Within HSE06+D3, pyrite-type RhSe2 (Pa-3) is found to have a net magnetic moment of 0.29 μB per atom.
CsSmCdSe₃ (Cmcm) was studied in B3LYP, where its volume equals 35.4 Å³ per atom. In the lab, it shows a volume of 31.66 Å³/atom (153 K, diffraction).
Within DFT-LDA, zinc-blende indium phosphide (F4̄3m) (remark: without LO-TO splitting) is found to have a highest zone-center phonon frequency of 304 cm⁻¹. Experimentally, it has a highest zone-centre phonon of 306.9 cm⁻¹ (zinc blende (B3), confocal micro-Raman).
potassium magnesium carbonate (K₂Mg(CO₃)₂) (R3̄m) was studied in r²SCAN, where its bulk modulus equals 65 GPa. In experiments on K2Mg(CO3)2 (R-3m), the bulk modulus is 57 GPa (single crystal, synchrotron single-crystal XRD in a diamond-anvil cell).
double perovskite Ca₂AlNbO₆ was studied in GGA-PBE, where its electronic permittivity equals 4.59.
Within PBE0, Gd₅Si₃ (P6₃/mcm) is found to have a lattice constant a of 8.610 Å and a lattice constant c of 6.388 Å. In the lab, Gd5Si3 (P63/mcm) shows a = 8.51, c = 6.39 Å (Mn5Si3 type).
Within BEEF-vdW, osmium ditelluride (OsTe₂) (Pa3̄) is found to have a formation energy of -0.01 eV per atom.
Within BEEF-vdW, rock-salt chromium nitride (remark: in its own antiferromagnetic order) is found to have a net magnetic moment of 0.00 μB per atom.
argutite (germania) was studied in revPBE+D3, where its lattice constant a equals 4.451 Å and its lattice constant c equals 2.900 Å. Measurements on it find a = 4.407, c = 2.862 Å (diffraction).
NaCl-type ytterbium phosphide was studied in revPBE+D3, where its isotropic shear modulus equals 45.3 GPa, its isotropic Young's modulus equals 113 GPa, its isotropic Poisson's ratio equals 0.243, its elastic constant C11 equals 205 GPa, its elastic constant C12 equals 7.0 GPa and its elastic constant C13 equals 7.0 GPa. Experimentally, it has a C11 of 270.3 GPa (NaCl structure, single crystal, Brillouin scattering) and a C12 of 150.4 GPa (NaCl structure, single crystal, Brillouin scattering).
Ga₄SnS₇ (Pc) was studied in SCAN, where its volume equals 23.3 Å³ per atom. When it is measured, the volume is 22.91 Å³/atom (293 K, diffraction).
Within PBE0, NaInTe₂ (I4/mcm) is found to have a volume of 31.6 Å³ per atom. As measured, it has a volume of 31.53 Å³/atom (diffraction).